DFT results

vdW-DF2 gives monoclinic In₆S₇ in #11 a calculated electronic band gap of 0.50 eV. When it is measured, the band gap is 0.93 eV (optical band-edge spectroscopy).
r2SCANh predicts that TlInP2Se6 in P-1 has a calculated electronic band gap of 2.39 eV.
DFT-PBE gives orthorhombic BaCoF₄ in #36 a calculated electronic band gap of 0.76 eV.
CAM-B3LYP predicts that monoclinic B₄C in #8 (structure from r2SCAN relaxation) has a calculated electronic band gap of 6.69 eV. When B4C (R-3m) is measured, the band gap is 2.09 eV (boron carbide, exact stoichiometry not stated; later revised value).
r2SCAN+rVV10 predicts that bütschliite K₂Ca(CO₃)₂ has a calculated electronic band gap of 5.13 eV.
PBE0 predicts that Pb2(VO)3(SeO3)5 in Pnma has a calculated electronic band gap of 4.75 eV. Experimentally, Pb2(VO)3(SeO3)5 (orthorhombic) has a band gap of 3.14 eV.
B3LYP predicts that monoclinic Cs₂Hg₃I₈ in #8 (using the r2SCAN-rVV10 relaxed structure) (remark: it relaxed far from the starting structure) has a calculated electronic band gap of 2.89 eV.
PBE0 gives orthorhombic AgTe in #62 (using the r2SCAN-rVV10 relaxed structure) a calculated electronic band gap of 1.40 eV. Experimentally, it has a band gap of 0.73 eV (orthorhombic).
DD-r2SCANH with r2SCAN's spin-orbit coupling predicts that tetragonal Cs₅P₅Se₁₂ in #81 (using the r2SCAN-rVV10 relaxed structure) has a calculated electronic band gap of 2.80 eV. In the lab, Cs5P5Se12 (P-4) shows an optical gap of 2.17 eV (approximate absorption edge).
r2SCAN0 predicts that tetragonal ThOTe in #129 (structure from r2SCAN relaxation) (remark: it relaxed far from the starting structure) has a calculated electronic band gap of 2.35 eV. Measurements on it find an optical gap of 1.45 eV (at an unstated temperature, by optical absorption, on a single crystal).
DFT-HSE06 gives orthorhombic Cs₂Sb in #62 (using the r2SCAN-rVV10 relaxed structure) a calculated electronic band gap of 0.89 eV.
vdW-DF-cx gives olivine Co₂SiO₄ a calculated electronic band gap of 0.00 eV.